DFT results

[HSE06] RbScW2O8 (P-3m1, trigonal): calculated E_gap = 5.75 eV
[r2SCAN+rVV10] RbAgTiTe3 (P21/m): total magnetic moment per atom = 0.00 μB/atom
[r2SCAN+rVV10] Cs2HgCoCl6 (I4/mmm, tetragonal): maximum local magnetic moment = 2.51 μB, magnetization = 0.00 T
[RPBE] beta-Cu2P2O7, compare: mixture: E_g (RPBE) = 0.96 eV
[r2SCAN+D4] TiNbI5 (P-1, triclinic): calculated smallest valence-to-conduction band separation at the same k-point = 0.72 eV
[r2SCAN] TiAuIn (P6_3/mmc, hexagonal), spin-restricted: volume per atom = 18.4 Å³ per atom
[r2SCAN+rVV10] AgSO4 (I-4, tetragonal): ΔE_f = -1.03 eV/atom
[HSE06] Li5PS (P6_3/mmc, hexagonal): calculated E_gap = 2.46 eV
[r2SCAN+rVV10] UAl3C3 (P6_3/mmc, hexagonal): ΔE_f = -0.32 eV/atom
[PBE] Ti2Co2GeSb (I-42d, tetragonal): total magnetic moment per atom = 0.00 μB/atom
[r2SCAN+U+rVV10] CoMoI6 (P1, triclinic): calculated E_gap = 0.00 eV
[HSE06] KNaAu2S4 (C2/m, monoclinic): total magnetic moment per atom = 0.00 μB/atom
[r2SCAN] Fe3AlO6 (R3, rhombohedral): density ρ = 5.01 g/cc, energy above the lowest-energy combination of other phases = 37 meV/atom, cohesive energy (E_coh) = 5.52 eV/atom
[PBE] NiPdPt (Pmmm): calculated E_gap = 0.00 eV
[r2SCAN] NaCaZr2F11 (Cm, monoclinic): ΔE_f = -3.97 eV/atom
[r2SCAN+rVV10] Cs2HgPdCl6 (I4/mmm, tetragonal): ΔE_f = -1.48 eV/atom
[r2SCAN] V4C3 (C2/c, monoclinic): calculated E_gap = 0.00 eV
[HSE06] SrCuCoF7 (C2/c, monoclinic): volume per atom = 14.5 Å³ per atom
[r2SCAN] PdBi2 (Pnnm, orthorhombic): density ρ = 10.86 g/cc, energy above the lowest-energy combination of other phases = 14 meV/atom, cohesive energy (E_coh) = 3.09 eV/atom, DOS at E_F = 0.42 per eV per atom; vs observed: PdBi2 (froodite, C2/m): density = 11.5 g/cm³ (synthetic, measured)
[PBE] Bi5Cu4S10 (C2/m, monoclinic): volume per atom = 22.5 Å³ per atom; vs observed: volume = 22.17 Å³/atom (diffraction)
[r2SCAN] ZnBeSiO4 (I212121): ΔE_f = -2.57 eV/atom
[PBEsol+U+V (U and V by linear response)] LiFe4CrO8 (C2/m, monoclinic), element: Cr: largest magnetic moment on any atom calculated with PBEsol+U+V = 3.89 μB
[r2SCAN+U with independent particles and HSE06's gap, at long wavelengths] Ti2SiO5 (I4_1/amd, tetragonal), gap: HSE06, wavelength: 589, thickness: 500: static refractive index in the independent-particle approximation = 1.97, Δn(ω→0) in the IPA = 0.133
[r2SCAN0] RbBF4 (I41/amd): calculated smallest valence-to-conduction band separation at the same k-point = 11.56 eV, density ρ = 3.25 g/cc, energy above the lowest-energy combination of other phases = -310 meV/atom